As measured, unstrained NaS (R-3m) has a volume of 26.23 Å³/atom (diffraction). GGA-PBEsol gives α-NaS [P-62m] (ε_[11-20] = +3%, uniaxial) a volume per atom of 22.2 Å³ per atom.
GGA-PBEsol gives Al3PAsSb [Cm] a volume per atom of 24.0 Å³ per atom.
MACE-MPA-0 (machine-learned potential) gives NbHfSi2O8 [P-4m2] a volume per atom of 10.1 Å³ per atom.
GGA-PBE gives NaK2Cl3 [P-3m1] (P-3m1 site ordering, fraction of unlike pairs = 17%) a volume per atom of 29.1 Å³ per atom.
Tersoff (force field) predicts that Ge9Si [I-4m2] has a volume per atom of 22.3 Å³ per atom.
PET-OMat-S (machine-learned potential) predicts that AlGaIn2N4 [Cm] has a volume per atom of 13.4 Å³ per atom.
PBE+D3(BJ) gives In2SeS [P-6m2] a volume per atom of 27.9 Å³ per atom.
GGA-PBE predicts that Al3ScLa2O9 [Cmmm] has a volume per atom of 10.6 Å³ per atom.
PBE+D3(BJ) gives AlB3N3P [P3m1] a volume per atom of 13.1 Å³ per atom.
DFT-LDA predicts that ordered Mg0.25Zn0.75O [Amm2] (ε_[001] = +0.75%, uniaxial) has a volume per atom of 12.1 Å³ per atom.
Stillinger-Weber (force field) predicts that ordered Cd0.625Zn0.375Te [Cm] has a volume per atom of 31.8 Å³ per atom.
GGA-PBEsol gives NbTiCN [Cm] (biaxially strained by +0.75% in the (001) plane) a volume per atom of 10.3 Å³ per atom.
PBE+D3(BJ) gives SbB2As3 [P-6m2] (biaxially strained by +2% in the (0001) plane) a volume per atom of 21.5 Å³ per atom.
MACE-MPA-0 (machine-learned potential) gives ordered GeSe0.5Te0.5 [R-3m] a volume per atom of 24.7 Å³ per atom.
PET-OMat-S+D3(BJ) (machine-learned potential) predicts that Bi3SbSeTe5 [Cm] (+1% biaxial strain in the (100) plane) has a volume per atom of 32.8 Å³ per atom.
PBE+D3(BJ) predicts that MoTaS2Se2 [P-6m2] has a volume per atom of 19.2 Å³ per atom.
GFN1-xTB (tight binding) predicts that ordered InAs0.5P0.5 [P-4m2] has a volume per atom of 27.2 Å³ per atom.
GGA-PBE predicts that ordered Cs0.8K0.2F [C2/m] has a volume per atom of 26.9 Å³ per atom.
PET-OMat-S (machine-learned potential) gives VLi8O6 [R-3] a volume per atom of 8.4 Å³ per atom.
PET-MAD-S 1.6 (machine-learned potential) predicts that ordered RuSn0.75Si0.25 [R3] has a volume per atom of 16.3 Å³ per atom.
SevenNet-l3i5 (machine-learned potential) gives Ge3Sb4 [I-43d] a volume per atom of 28.7 Å³ per atom.
In experiments on unstrained Y (P63/mmc), the volume is 33.79 Å³/atom (diffraction). r2SCAN+rVV10 gives hcp Y [P63/mmc] (+1.5% uniaxial strain along [11-20]) a volume per atom of 33.4 Å³ per atom.
MS2 gives Ni2Pt2GeSi3 [Pm] a volume per atom of 13.6 Å³ per atom.
DFT-LDA gives SrSiCO [P3m1] a volume per atom of 16.6 Å³ per atom.
AM05 predicts that InCuGeSe4 [I-4] has a volume per atom of 25.5 Å³ per atom.
In the lab, unstrained SiO2 (P6222) shows a volume of 13.23 Å³/atom (diffraction). GGA-PBEsol predicts that SiO2 [P6222] (+1% biaxial strain in the (0001) plane) has a volume per atom of 14.0 Å³ per atom.
When TiO2 (P42/mnm) is measured, the volume is 10.40 Å³/atom (diffraction). CHGNet 0.3.0+D3(BJ) (machine-learned potential) gives TiO2-II [Pbcn] a volume per atom of 10.3 Å³ per atom.
Experiment gives GaN (P63mc) a volume of 11.52 Å³/atom (diffraction). GGA-PBE gives GaN a volume per atom of 11.8 Å³ per atom.
PET-MAD-S 1.6 (machine-learned potential) gives WZrSiN [R3m] (at a pressure of 20 GPa) (remark: doubtful: it relaxed to a cell whose proportions differ from the given one's by over 8%) a volume per atom of 12.7 Å³ per atom.
Tersoff (force field) gives GeSi2 [P3m1] (ε_[0001] = -1%, uniaxial) a volume per atom of 20.7 Å³ per atom.
GGA-PBEsol predicts that Al2GaScN4 [Cm] (ε_[010] = -3%, uniaxial) has a volume per atom of 11.4 Å³ per atom.
PET-OMat-S (machine-learned potential) gives CdHf2 [I4/mmm] a volume per atom of 22.1 Å³ per atom.